Calculated properties

At the r2SCAN meta-GGA level, Y₂Nb₃Ge₄ (Pnma) (elements: metals) shows a lowest E_f (antisite pair) of 1.93 eV. At the r2SCAN meta-GGA level, the (111) facet of Li₈MgNi (P4mm) shows a surface formation energy of 0.61 J/m^2. According to r2SCAN meta-GGA, Gd₆Y₆Al₁₆Si₃O₄₈ (R3) has a bulk modulus K of 174 GPa. At the HSE06, as a correction to r2SCAN level, the (001) facet of KLiO (P4/nmm) shows a HSE06 ionization potential of the most stable surface of 1.86 eV and an electron affinity (EA) from the HSE06 hybrid functional of -2.63 eV. At the r2SCAN meta-GGA level, Sc₄TeS₅ (C2/m) shows a mean atomic volume of 22.7 Å3/atom. At the r2SCAN meta-GGA level, Zr₈TiTa₃Pd₃₂Al₁₄ (Cmm2) shows a bulk modulus K of 171 GPa. At the r2SCAN meta-GGA level, CaSmAlGeO6 (Pc) shows a mean atomic volume of 10.4 Å3/atom. According to DFT (PBEsol), the (112̄2) facet of AlB2-type TiB₂ (P6/mmm) has a surface formation energy of 3.71 J/m^2. According to r2SCAN meta-GGA, Nb₃Pd₇Te₂ (Immm) has a density ρ of 9.12 g/cm3, an energy above the convex hull of competing phases of 69 meV/atom, an energy of cohesion of 4.78 eV per atom and a density of states at the Fermi level of 0.49 per eV per atom. According to r2SCAN meta-GGA, the (101̄0) facet of Ta₃IrAl₂ (P6/mmm) has an E_vac − EF of 4.46 eV. According to r2SCAN meta-GGA, Ti₆NiPd (F4₁32) has a density ρ of 6.04 g/cm3, an energy above the convex hull of competing phases of 16 meV/atom, an energy of cohesion of 4.87 eV per atom and a density of states at the Fermi level of 0.79 per eV per atom. At the r2SCAN meta-GGA level, the (201) facet of Sc₄GeTe₃ (Cmmm) shows a r2SCAN molecular adsorption energy of NH₃ of -1.06 eV. According to HSE06 hybrid DFT, K₂InGaS₄ (C2/c) has a theoretical energy band gap of 3.39 eV. According to band alignment in G0W0 (on r2SCAN's bands), the (114) facet of BeCO₃ (P4₁22) has a G₀W₀ ionisation potential (IP) of 11.72 eV and a G0W0 electron affinity of 1.53 eV. At the HSEsol level, CaCu2O4 (I41/a) shows a net magnetic moment μ of 0.00 μ_B/atom. At the r2SCAN meta-GGA level, the (100) surface of Al5Si18C20PN4 (Pm) (remark: may be polar) shows a surface formation energy of 3.37 J/m^2. At the HSE06 hybrid DFT level, Cd₃BeTe₄ (P4̄3m) shows a theoretical energy band gap of 2.10 eV. At the r2SCAN+rVV10 level, AuAlTe₂ (I4̄2d) shows a density ρ of 6.73 g/cm3, an energy above the convex hull of competing phases of 47 meV/atom and an energy of cohesion of 3.44 eV per atom. According to r2SCAN meta-GGA, LaThIrPt₅Ga (Cm) has a density ρ of 15.73 g/cm3, an energy above the convex hull of competing phases of 46 meV/atom, an energy of cohesion of 6.35 eV per atom and a density of states at the Fermi level of 0.43 per eV per atom. At the the study of adsorption in BEEF-vdW (on RPBE's structures) level, the (0001) facet of Pt₇Te₁₃ (P3) (slab: large) shows a Bayesian error estimate σ for the adsorption energy of hydrogen (BEEF-vdW) of 0.09 eV, a BEEF-vdW ensemble spread in ΔE_ads(OOH) of 0.39 eV and a BEEF-vdW error estimate for the adsorption energy of H relative to that of OOH of 0.40 eV. According to r2SCAN meta-GGA, ZnBeAlPN₄ (Pna2₁) has a density ρ of 4.17 g/cm3, an energy above the convex hull of competing phases of -18 meV/atom and an energy of cohesion of 4.99 eV per atom. According to r2SCAN meta-GGA, the (010) surface of SnNb2O7 (C2/c) has a surface formation energy of 1.11 J/m^2. At the HSE06 hybrid DFT level, Cs₈Ga₂₇As₁₉ (R3) shows a theoretical minimum direct band gap of 0.90 eV. According to the study of adsorption in HSE06 (starting from r2SCAN's structures), the (010) surface of Li2ZnPtTi2O8 (P212121) has a HSE06 adsorption energy of H₂O of -1.16 eV, a HSE06 adsorption energy of NH₃ of -1.81 eV and a ΔEad(H₂O) − ΔEad(NH₃) from hybrid DFT (HSE06) of 0.65 eV. At the HSE06, of the electrons alone, at long wavelengths level, SmAlO3 (Pnma) shows an optical anisotropy Δn of 0.032 and a RI of 1.981. At the r2SCAN meta-GGA level, CaCu₄Al (Cmmm) shows a density ρ of 5.79 g/cm3, an energy above the convex hull of competing phases of 0 meV/atom, an energy of cohesion of 3.75 eV per atom and a density of states at the Fermi level of 0.46 per eV per atom. According to r2SCAN+rVV10, SnSe₂ (R3̄m) has a formation energy of -0.43 eV per atom. When SnSe2 (P-3m1) is measured, the formation enthalpy is -121.34 kJ/mol. At the r2SCAN meta-GGA level, GaAlSiS4 (I222) shows a density ρ of 2.52 g/cm3 and an energy of cohesion of 4.09 eV per atom. At the r2SCAN+rVV10 level, CaPb₂MgTe₂O₁₂ (Cmm2) shows a shear modulus μ of 63 GPa and a Young modulus of 166 GPa. At the r2SCAN meta-GGA level, RbUO₃ (Pm3̄m) shows a mean atomic volume of 16.3 Å3/atom. When RbUO3 (Pm-3m) is measured, the volume is 16.15 Å³/atom (diffraction). According to r2SCAN meta-GGA, the neutral N vacancy in Ti₄ReN₅ (I4/m) has a change in net spin moment caused by a single vacancy of 0.00 μ_B. At the r2SCAN, for its lowest face level, KNaLa16Ge8Te9 (P3m1) shows a surface energy γ of 0.08 J/m^2.